First-principles data

monoclinic Al2Ga4O9 (No. 12); DFT-HSE06; calculated Eg 4.79 eV
monoclinic AgCd2GaSe4 (No. 8); G0W0 with spin-orbit coupling; calculated Eg 0.49 eV [experiment: AgCd2GaSe4 (phase not stated): band gap = 1.74 eV (77 K, approximate value)]
tetragonal K2MgSiTe4 (No. 121); DFT-HSE06; calculated Eg 2.08 eV
rhombohedral AsB6 (No. 166); DD-r2SCANH with spin-orbit coupling; calculated Eg 3.56 eV [experiment: band gap = 3.2 eV]
orthorhombic BaCaSi (No. 62); DFT-HSE06; calculated Eg 0.66 eV
orthorhombic AlGa2N3 (No. 36); DFT-HSE06; calculated Eg 3.86 eV [experiment: AlGa2N3 (alloy, P63mc): band gap = 4.09 eV (film, photoluminescence peak)]
trigonal As2MgZn2 (No. 164); DFT-HSE06; calculated Eg 0.70 eV
monoclinic CrFeO6Y2 (No. 14); DFT-HSE06; calculated Eg 3.05 eV
Ca2Ni5Cu12 (R-3m); DFT-r2SCAN; calculated Eg 0.00 eV
RbPbAsO4 (Pnma); DFT-HSE06; calculated Eg 4.93 eV
Ag6SnWS8 (F-43m); DFT-r2SCAN; calculated Eg 0.98 eV
Ca2Ga4Si5O18 (Cccm); DFT-HSE06; calculated Eg 6.05 eV
orthorhombic GaO6TaTi (No. 33); DFT-r2SCAN; calculated Eg 3.64 eV
tetragonal GeHg2Se4 (No. 82); r2SCAN+rVV10; calculated Eg 0.77 eV [experiment: band gap = 1.17 eV (low-temperature tetragonal)]
cubic InNaO6SrW (No. 216); DFT-HSE06; calculated Eg 4.68 eV
KSbO3-type Ir3La3O11; DFT-r2SCAN; calculated Eg 0.00 eV [experiment: band gap = 0.06 eV (onset of infrared optical conductivity below about 50 K)]